compound, symmetry, case, theory, result, experiment
F8SiSr2, C2/m, uniaxially strained by +2% along [001], r2SCAN meta-GGA, computed minimum direct band gap 7.540 eV, -
TiAs2O6F2, P-3, -, GW (G0W0 from PBEsol), computed minimum direct band gap 5.464 eV, -
BaCd2O4Rb2, C2/m, -, HSE06 hybrid DFT, computed minimum direct band gap 2.734 eV, -
Al3In3P2Sb4, P3m1, external pressure of 6 GPa, HISS, computed minimum direct band gap 0.653 eV, -
ordered Cs1.5Rb0.5S, P-4m2, external pressure of 0.5 GPa, HSE06 hybrid DFT, computed minimum direct band gap 2.878 eV, -
CdTe (cadmium telluride), -, [110]–[001] shear strain: +0.75%, sX-LDA, computed minimum direct band gap 1.160 eV, "unstrained CdTe (zincblende, F-43m): band gap 1.43 eV (298 K)"
Rb2GeF6, Fm-3m, on the lattice of Cs2GeF6, DFT-LDA, computed minimum direct band gap 6.112 eV, -
Ag4SSe, P4mm, -, SCAN+rVV10, computed minimum direct band gap 1.618 eV, -
ordered Ga0.5Al0.5As, Pmn21, -, HSE06 hybrid DFT, computed minimum direct band gap 1.843 eV, -
B2GaN2P, I-4m2, +2.4% (001) biaxial strain, HSE06@PBE, computed minimum direct band gap 1.956 eV, -
YAgOSe, P4/nmm, -, HSE06 hybrid DFT, computed minimum direct band gap 2.018 eV, -
Na2O2Zn, I4/mmm, -, HSE06 hybrid DFT, computed minimum direct band gap 3.340 eV, -
Sr4CdHgAs4, Cm, "+1% biaxial strain in the (001) plane, other dimensions held", DD-RSH-CAM+SOC, computed minimum direct band gap 0.831 eV, -
Se5SnSr4, R-3m, -, PBEsol0, computed minimum direct band gap 2.705 eV; Hill-averaged shear modulus GH 30.22 GPa; E_VRH 75.23 GPa; elastic stiffness constant C11 86.32 GPa; elastic stiffness constant C12 24.95 GPa; elastic stiffness constant C13 35.17 GPa, -
PtSiTi, F-43m, +1% (110) biaxial strain, DD-RSH-CAM, computed minimum direct band gap 2.386 eV, -
InS (indium monosulfide), Pnnm, -3.6% (100) biaxial strain, vdW-DF2, computed minimum direct band gap 1.485 eV, "unstrained InS (orthorhombic, Pnnm): smallest direct gap 2.58 eV (single crystal, 10 K, optical absorption)"
Al2InN4Sc, P-4m2, -, HSE06 hybrid DFT, computed minimum direct band gap 3.254 eV, -
tetragonal rutile tin dioxide, -, +1% (100) biaxial strain, HSE06 hybrid DFT, computed minimum direct band gap 2.677 eV, "unstrained SnO2 (P42/mnm): band gap 3.6 eV (300 K, optical)"
Al2B6N5P3, P3m1, -, HLE17, computed minimum direct band gap 1.471 eV, -
InGaN2, P3m1, -, rSCAN, computed minimum direct band gap 0.683 eV, "In0.5Ga0.5N (alloy, wurtzite, P63mc): band gap 1.75 eV (film, 295 K, optical absorption)"
Cd4PbS5, R3m, -, revM06, computed minimum direct band gap 3.537 eV, -
Br4I2K2LiSc, I4/m, +1.5% (110) biaxial strain, HSE06 hybrid DFT, computed minimum direct band gap 4.156 eV, -
ordered Ga0.75Al0.25N, P-43m, -, r2SCAN meta-GGA, computed minimum direct band gap 2.790 eV, "Ga0.75Al0.25N (alloy, P63mc): band gap 3.95 eV (film, 106 nm, 300 K, spectroscopic ellipsometry)"
At2Cd, P42/nmc, -, HSE06+D3, computed minimum direct band gap 2.144 eV, -